DFT results

half-Heusler HfPdSn by DFT-PBEsol => mean electron effective mass 0.49 m_e
GaInO3 (space group Cm) by DFT-PBEsol => mean electron effective mass 0.18 m_e
GeSiAs2O (space group Cc) by DFT-PBEsol => mean distance from Si to its nearest neighbour 1.654 Å
NaCl-type magnesium selenide by PET-OMAD-S (machine-learned potential) => volume 20.2 Å³/atom
Th2P2SeS (space group P4mm), superlattice, 1/1 stacking by DFT-r2SCAN => formation energy -1.70 eV/atom
LaSiGe (space group I-4m2), superlattice, 1/1 stacking by DFT-PBE => density of states within about 0.4 eV of the Fermi level 0.468 states/eV per atom
B2 caesium bromide by DFT (LDA) (remark: doubtful) => hole mass (harmonic mean over directions) 0.997 m_e
Y2TlInO2Se2 (space group Pmm2), superlattice, 2/2 stacking by DFT-PBEsol (remark: doubtful: it includes the strain energy of another functional's geometry) => formation energy -1.56 eV/atom
Cd2Hg2S3Se (space group Pmm2), superlattice, 2/2 stacking by DFT-r2SCAN => hole mass (harmonic mean over directions) 0.128 m_e
MgCdSi2P4 (space group I-4) by DFT (LDA) => mean electron effective mass 0.41 m_e
HfTiZr2N4 (space group Pmm2), superlattice, 1/1 stacking by DFT-PBEsol => density 8.691 g/cm³, mean distance to the nearest neighbour 2.213 Å, lattice constant a 3.099 Å, lattice constant b 5.350 Å, lattice constant c 5.358 Å, mean distance from Hf to its 6 nearest neighbours 2.219 Å
Mn2CuCoSnGe (space group P-6m2), superlattice, 1/1 stacking by SCAN => density of states within about 0.4 eV of the Fermi level 0.490 states/eV per atom, spin polarisation near the Fermi level -28.83 %, largest spin moment on one atom 3.623 μB
TiSe2, sheet, two layers, turned 180°, Se over a deeper Se by DFT (LDA) => density of states within about 0.2 eV of the Fermi level 0.324 states/eV per atom
HCdOCl (space group P63mc) by DFT-PBE => volume 16.1 Å³/atom; vs observed: volume 14.87 Å³/atom (diffraction)
Nb3AsP2 (space group Imm2) by DFT-PBE => density of states within about 0.4 eV of the Fermi level 0.286 states/eV per atom
Ti2TaNbRu4 (space group P4/mmm) by DFT-r2SCAN => volume 15.1 Å³/atom